Computed values

Ba3SrFe2Se9 (space group P3m1), at 3 GPa / r2SCAN (remark: not the ground state) / net magnetic moment 0.00 μB per atom
Mn3SeO8 (space group P2) / HSE06 (remark: not the ground state) / largest spin moment on one atom 3.079 μB
gallium niobate (GaNbO4) (space group Pnc2) / PBEsol / volume 10.6 Å³ per atom [experimental value: GaNbO4 (C2): volume = 12.59 Å³/atom (diffraction)]
Pd5Al3 (space group Cmmm) / LDA / density of states within about 0.2 eV of the Fermi level 0.350 states/eV per atom
NbIrCo (space group P63/mmc) / PBEsol / calculated band gap 0.00 eV
bismuth oxytelluride (Bi2O2Te) (space group I4/mmm), +0.5% [110] uniaxial strain / r2SCAN / volume 20.4 Å³ per atom
RbAgF6 (space group R-3m) / HSE06 / lattice constant a 7.877 Å / lattice constant c 7.665 Å / density 3.717 g/cm³ / mean distance to the nearest neighbour 2.025 Å
stannite Ag2ZnSiSe4 / r2SCAN / volume 24.1 Å³ per atom